First-principles data

1. Ti7NbN8 (#225): r²SCAN electrical resistivity at 300 K 27 μΩ·cm
2. SrLaPt2As2 (P-3m1): PBEsol with spin–orbit coupling electrical resistivity at 300 K 32 μΩ·cm
3. Pd2As (Cmc21): r²SCAN electrical resistivity at 300 K 85 μΩ·cm
4. BaAl2Ge2 (#139): r²SCAN electrical resistivity at 300 K 85 μΩ·cm
5. YCoGa5 (P4/mmm): r²SCAN electrical resistivity at 300 K 15 μΩ·cm
6. La3Mg3In8 (#71): r²SCAN electrical resistivity at 300 K 47 μΩ·cm
7. Ir4Si5 (#11): r²SCAN electrical resistivity at 300 K 31 μΩ·cm
8. rock-salt lanthanum monosulfide: r²SCAN electrical resistivity at 300 K 17 μΩ·cm; vs observed: resistivity 25 μΩ cm (295 K)
9. Zr4BN (#74): r²SCAN electrical resistivity at 300 K 32 μΩ·cm
10. Ti3TaN4 (#221): PBEsol with spin–orbit coupling electrical resistivity at 300 K 19 μΩ·cm
11. brezinaite (Cr3S4) (C2/m): PBEsol electrical resistivity at 300 K 190 μΩ·cm
12. HfMoP (#189): r²SCAN electrical resistivity at 300 K 44 μΩ·cm
13. Sr3Rh8B6 (Fmmm): r²SCAN electrical resistivity at 300 K 23 μΩ·cm
14. La4Pd3Ag (#25): r²SCAN electrical resistivity at 300 K 36 μΩ·cm
15. Zr2NiAs (#11): r²SCAN electrical resistivity at 300 K 50 μΩ·cm
16. VB3 (#12): r²SCAN electrical resistivity at 300 K 14 μΩ·cm